{"formula": "BeAlB", "sg": "F-43m", "xc": "r²SCAN+rVV10", "E_form [eV atom⁻¹]": -0.09}
{"formula": "ZnGaAl2", "sg": "R-3m", "xc": "r²SCAN+rVV10", "magnetic moment per atom [μB per atom]": 0.00}
{"formula": "Co4Cr2O9", "sg": "Pbcn", "xc": "r2SCAN meta-GGA", "G [GPa]": 153, "elastic modulus (E) [GPa]": 386}
{"formula": "HfV4O12", "sg": "Pbcn", "xc": "r2SCAN meta-GGA", "atomic volume [A^3/atom]": 18.6}
{"formula": "PbSe", "sg": "R-3m", "xc": "rev-vdW-DF2", "ρ [g cm⁻³]": 7.48, "formation energy ΔEcp relative to the most competing phases [meV atom⁻¹]": 227, "DOS at the Fermi level [per eV per atom]": 0.01, "experiment": "PbSe (clausthalite, Fm-3m): density = 8.1 g/cm³ (288 K)"}
{"formula": "LaZnAl3", "sg": "I4mm", "xc": "r2SCAN meta-GGA", "bulk elastic modulus [GPa]": 77}
{"formula": "TaO2", "sg": "I4_1/amd", "xc": "r2SCAN meta-GGA", "G [GPa]": 108, "elastic modulus (E) [GPa]": 279}
{"formula": "AgCrP2S6", "sg": "R3", "xc": "r2SCAN meta-GGA", "atomic volume [A^3/atom]": 20.8, "experiment": "AgCrP2S6 (P2/c): volume = 20.32 Å³/atom (diffraction)"}
{"formula": "Ga6TeSe4S4", "sg": "Pmmn", "case": "(001) surface", "xc": "r²SCAN+rVV10", "ionization potential (IP) [eV]": 4.87}
{"formula": "MgZr2N3", "sg": "P-3m1", "xc": "r²SCAN+rVV10", "intermediate principal plasma energy normalized to the largest": 1, "integrated solar absorptance A_sol of an optically flat surface [%]": 57, "light transmittance τv of a layer of thickness 10 nm under daylight illumination [%]": 67, "−ε1/ε2 at 1064 nm": 0.48, "1064 nm reflectivity [%]": 71, "reflectance difference between polarizations at 1064 nm [points]": 52}
{"formula": "Ni2Cr2Ge2O9", "sg": "P-3c1", "xc": "r²SCAN+U", "remark": "the magnetic order is undecided", "largest local moment [μB]": 2.42, "magnetization [T]": 0.16, "FM stabilisation energy against the most favourable competing order [meV per magnetic atom]": -39}
{"formula": "ScPt4Sn5", "sg": "P-6m2", "xc": "DFT (PBEsol)", "G [GPa]": 34, "elastic modulus (E) [GPa]": 94}
{"formula": "Ga2Se5", "sg": "I4/m", "xc": "r²SCANh", "optical dielectric constant": 8.73, "lowest optical phonon frequency ω_opt(Γ) [cm-1]": 82, "maximum phonon frequency ω_max at Γ (with NAC) [cm-1]": 295}
{"formula": "rutile SnO2", "sg": "P4_2/mnm", "xc": "r²SCAN+rVV10", "magnetic moment per atom [μB per atom]": 0.00}
{"formula": "TiGe3Se6", "sg": "R3", "xc": "r²SCAN+rVV10", "ρ [g cm⁻³]": 5.09, "crystal binding energy relative to isolated atoms [eV atom⁻¹]": 3.85}
{"formula": "Li2PbNiO4", "sg": "P4122", "xc": "r²SCAN+U", "bulk elastic modulus [GPa]": 108}
{"formula": "Be", "sg": "R-3m", "xc": "vdW-DF3-opt2", "E_form [eV atom⁻¹]": 0.02}
{"formula": "Cu6Cd3As4S12", "sg": "R3", "case": "temperature: 300", "xc": "Boltzmann equation in PET-MAD, on a structure that the potential relaxed and DFT didn't", "coherence (tunnelling) conductivity normalised to total κL at room temperature (BTE, MLIP force constants) [%]": 12.24, "four-phonon scattering rate normalized to the total rate for heat-carrying phonons at room temperature (BTE with MLP force constants) [%]": 12.6, "phonon mean-free-path at a normalised accumulated thermal conductivity of 0.5 at room temperature (Peierls–Boltzmann equation, ML interatomic potential) [nm]": 57.7, "MLIP lattice thermal conductivity in the a direction at room temperature from the phonon BTE [W/m-K]": 1.68, "BTE-calculated LTC along the b axis at room temperature using a machine-learning force field (MLFF) [W/m-K]": 1.68, "MLIP-based BTE lattice thermal conductivity along c at room temperature [W/m-K]": 1.99}
{"formula": "delafossite AgRhO2", "sg": "R-3m", "xc": "DFT (PBEsol)", "atomic volume [A^3/atom]": 12.5}
{"formula": "half-Heusler LiMgP", "sg": "F-43m", "xc": "r²SCAN+rVV10", "calculated Eg^dir [eV]": 3.13}
{"formula": "Ac8Sn4O3", "sg": "Pmm2", "xc": "r²SCAN+rVV10", "E_form [eV atom⁻¹]": -1.75}
{"formula": "InGaSe2", "sg": "P-6m2", "xc": "HSE06+D3", "magnetic moment per atom [μB per atom]": 0.00}
{"formula": "Fe3Ga2Sn", "sg": "P-6m2", "xc": "r2SCAN meta-GGA", "atomic volume [A^3/atom]": 16.0}
{"formula": "Li17Mg5Pd7Ge7Te4", "sg": "R3m", "case": "wavelength: 633, thickness: 10", "xc": "r²SCAN+rVV10, from the optical spectrum", "free-carrier plasma energy [eV]": 3.57}
{"formula": "Cd4Ge3SiAs8", "sg": "P-4", "xc": "r²SCAN+rVV10", "atomic volume [A^3/atom]": 24.6}
{"formula": "K3Pb5ThF17", "sg": "Pm", "case": "(13-1) slab", "xc": "r2SCAN meta-GGA", "E_surf [J/m^2]": 0.38}
{"formula": "Sn4AsP3", "sg": "R-3", "case": "temperature: 600, bands: hse06, carriers: holes, doping: 19", "xc": "strained cells' stresses (r²SCAN+rVV10)", "longitudinal elastic constant supplied to AMSET [GPa]": 40}
{"formula": "Mg13GeO12", "sg": "R-3m", "xc": "DFT (PBEsol)", "G [GPa]": 108, "elastic modulus (E) [GPa]": 258}
{"formula": "Pt3S4", "sg": "Fmmm", "xc": "r²SCAN+rVV10, for the best-conducting or the mean polarisation", "remark": "above a zero of ε1 at 0.74 eV that is too damped to count", "lowest plasmon energy (best-conducting or mean polarization) [eV]": 8.80}
{"formula": "Ca2Zr7O16", "sg": "P1", "xc": "r2SCAN meta-GGA", "magnetic moment per atom [μB per atom]": 0.00}
{"formula": "ThZr2GeO8", "sg": "Cm", "xc": "PBE0", "Eg^PBE0 [eV]": 6.48}
{"formula": "MgZnO2", "sg": "R-3m", "case": "temperature: 300, grain: 20", "xc": "Boltzmann equation in r²SCAN", "direction-averaged lattice contribution to the thermal conductivity at room temperature from Boltzmann transport theory at the r2SCAN level [W/m-K]": 11.57, "lowest directional κL at room temperature (r2SCAN, phonon BTE) [W/m-K]": 10.03, "κL anisotropy (max/min) at room temperature from the r²SCAN phonon BTE": 1.23, "mean relative phonon linewidth at room temperature (BTE, r2SCAN) [%]": 2.76, "relative coherence contribution to the lattice thermal conductivity at room temperature (BTE, r2SCAN) [%]": 3.81, "mean phonon thermal conductivity κph at room temperature and 20 nm grain size calculated with the r2SCAN functional [W/m-K]": 6.1}